Calculated properties

DFT (r2SCAN) predicts that Zr2CBi in R3m has a density of states at the Fermi energy of 0.42 per eV per atom. DFT (r2SCAN) gives Ra2CdNpO6 in Fm-3m a calculated minimum direct band gap of 2.36 eV and a calculated band gap including spin-orbit coupling of 1.94 eV. r²SCAN+rVV10 shifted to the HSE06 gap predicts that C24H22Cl2CoN6O2 in P-1 has a RI at 589 nm (vibration direction 29° from a) of 1.66, a refractive index for 589 nm light polarised at an angle of 22° to the b-axis of 1.71 and a refractive index (589 nm, 32° from c) of 1.84. hybrid DFT (HSE06) gives Ba2PdCl6 in P2_1/c a calculated electronic band gap of 3.30 eV. DFT (r2SCAN) gives Na2CdSiO4 in I-4 a Cd 4d PDOS per atom integrated over occupied states of 9.9, a Cd 4d-band center vs. VBM (occupied states) of -6.28 eV, a Si 3p PDOS per atom integrated over occupied states of 0.9, a Si 3p-band center vs. VBM (occupied states) of -3.28 eV, an O 2p PDOS per atom integrated over occupied states of 5.3 and an O 2p-band center vs. VBM (occupied states) of -1.90 eV. r²SCAN+U shifted to the HSE06 gap predicts that CaFeTeO6 in P312 has a calculated absorption onset relative to the band gap of 0.15 eV, an energy at which direct absorption first reaches 10 per micrometre of 2.00 eV, a coefficient of direct absorption for 589 nm light of 15 per μm and a limiting efficiency of a 0.5-micrometre-thick solar cell based on the direct absorption spectrum of 19.1 %. DFT (r2SCAN) predicts that Zr2Co3Zn in R-3m has a C11 of 271 GPa, a C12 of 100 GPa, a C13 of 89.1 GPa, a C33 of 170 GPa, a C44 of 48.5 GPa and a C14 of 5.5 GPa. r²SCAN shifted to the HSE06 gap predicts that CsTlRuF6 in Imm2 has a refractive index in the long-wavelength limit of 1.60, an electronic dielectric constant of 2.55, a refractive index at 589 nm of 1.62, a birefringence Δn at long wavelengths of 0.004, a Δn at 589 nm of 0.007 and an energy at which direct absorption first reaches 1 per micrometre of 2.58 eV. DFT (r2SCAN) predicts that FeAu in P4/mmm has a μ_0M_s of 1.21 T and a P(EF) of -51 %. DFT (r2SCAN) predicts that FeCo in P21/m has a volume per atom of 11.4 A^3/atom. Measurements on FeCo (Pm-3m) find a volume of 11.66 Å³/atom (diffraction). DFT (r2SCAN) predicts that MgTi2Mo in P4/mmm has a distance between the nearest titanium and molybdenum atoms of 2.69 angstrom and a distance between the nearest magnesium and titanium atoms of 3.02 angstrom. DFT (r2SCAN) predicts that Y2PtGa8 in P4/mmm has a hyperbolic bandwidth of 0.00 eV and a mean imaginary part of the interband dielectric function from 800 to 2500 nm of 42.